Calculations on GaSb (I-4m2) (-2.25% uniaxial strain along [110]) with GGA-PBEsol yield a lowest optical-branch frequency at the BZ center (negative for an imaginary mode) of 56.00 cm-1.

With r²SCAN, we obtain for B3N2P (P3m1) an average volume per atom of 7.7 Å³ per atom.

Calculations on Y2VPO8 (I-4m2) (-1% (001) biaxial strain) with GLLB-SC yield a calculated direct gap E_g,dir of 4.942 eV.

With SevenNet-0 (machine-learned potential), we obtain for fluorite-type SnO2 (cell parameters taken from ZrO2) a B_0 of 192 GPa. In experiments on unstrained SnO2 (rutile, P42/mnm), the bulk modulus is 212.31 GPa (298 K, adiabatic, Hill average from single-crystal constants, ultrasonic pulse).

Calculations on GeSi3O8 (C2) (+1.6% uniaxial strain along [010]) with PBEsol+D3 yield a m_h* (harmonic average over directions) of 2.333 m_0.

Calculations on CSi7 (Pm) with PET-OMat-S (machine-learned potential) yield a shear modulus (VRH average) of 64.04 GPa, a Hill-averaged Young's modulus of 157.9 GPa, a Poisson's ratio (Voigt–Reuss–Hill average) of 0.233, a Vickers hardness (empirical model) of 9.670 GPa, a polycrystalline longitudinal sound velocity of 8.620 km s⁻¹ and a transverse elastic wave velocity in the polycrystal of 5.085 km s⁻¹.

Calculations on Fe3Co10Pt (P3m1) (+1% (0001) biaxial strain) with GGA-PBEsol yield a magnetization M of 1.68 Bohr magnetons per atom.

With rigid-ion Morse (force field), we obtain for TiO2 (P63/mmc) an average volume per atom of 23.3 Å³ per atom. Measurements on TiO2 (P42/mnm) find a volume of 10.40 Å³/atom (diffraction).